PBE+D3(BJ) predicts that As₂Sb₂Se₃Te₃ (Cm) has a ΔE_f of -0.08 eV/atom. PBEsol gives VFe₂Co (P4/mmm) (remark: doubtful) a magnetic moment per atom of 1.08 μB/atom. PBE gives TaNbO₅ (Cm) (remark: doubtful: it relaxed to a cell whose proportions differ from the given one's by over 8%) a computed lowest direct band-gap energy E_dir of 3.001 eV. rSCAN predicts that ordered PbSi₀.₅Ge₁.₅ (Cm) has a near-Fermi-level density of states (DOS, window half-width ≈ 0.2 eV) of 0.069 states/eV per atom. PBEsol predicts that Nb₂W₂Mo (C2/m) ((001) in-plane biaxial strain of -2%) has a near-Fermi-level density of states (DOS, window half-width ≈ 0.2 eV) of 0.502 states/eV per atom, a strain energy of 13.95 meV/atom and a half-trace of the in-plane stress tensor (compression negative) of -7.035 GPa. MACE-MPA-0 (machine-learned potential) predicts that BaCaNb₂O₆ (P4mm) has an elastic tensor component C44 of 41.68 GPa, a ν_VRH of 0.309, a v_L (polycrystal) of 6.499 km s⁻¹, an isotropic aggregate V_S of 3.416 km s⁻¹ and a Debye temperature (elastic) of 473.5 K. PBE gives MgZn₆O₇ (Cm) ((001) in-plane biaxial strain of +1.5%, no out-of-plane cell relaxation) an average nearest-neighbor distance of 2.016 Å, a minimum first-shell distance around O of 2.003 Å and a maximum first-shell bond length around oxygen of 2.031 Å. PBE predicts that Co₂Cu₃Al₅ (P4/mmm) has a maximum site-projected spin moment of 0.409 μ_B. rev-vdW-DF2 gives B1 PbTe (remark: without LO-TO splitting) a highest-frequency Γ mode without LO–TO splitting of 39 1/cm. In experiments on it, the highest zone-centre phonon is 18 cm⁻¹ (rock salt, 5 K, optical spectroscopy). PBE gives Ti₃Zn₅ (P4/mmm) (remark: doubtful) a maximum site-projected spin moment of 0.140 μ_B. PBE predicts that Sr₂TiNbO₆ (P4/mmm) ((001) in-plane biaxial strain of -3%) has a cell volume per atom of 12.3 Å3/atom. PBE predicts that TiSiO₄ (Cmmm) ((010) in-plane biaxial strain of -0.75%) has a computed band gap E_g of 1.12 eV. PBE predicts that B1 TiC (at a pressure of 6 GPa) (remark: without LO-TO splitting) has a highest-frequency Γ mode without LO–TO splitting of 537 1/cm. vdW-DF-C09 predicts that Pd₃Ru₂NiSi₃ (Pm) has a near-Fermi-level density of states (DOS, window half-width ≈ 0.2 eV) of 0.594 states/eV per atom. PBE0@PBE predicts that a 2D sheet of SnSb₂Te₄ has an electron affinity (EA) of 3.82 eV. SevenNet-l3i5 (machine-learned potential) predicts that ordered Sn₀.₅Si₀.₅O₂ (F4̄3m) (remark: without LO-TO splitting) has a highest-frequency Γ mode without LO–TO splitting of 1042 1/cm.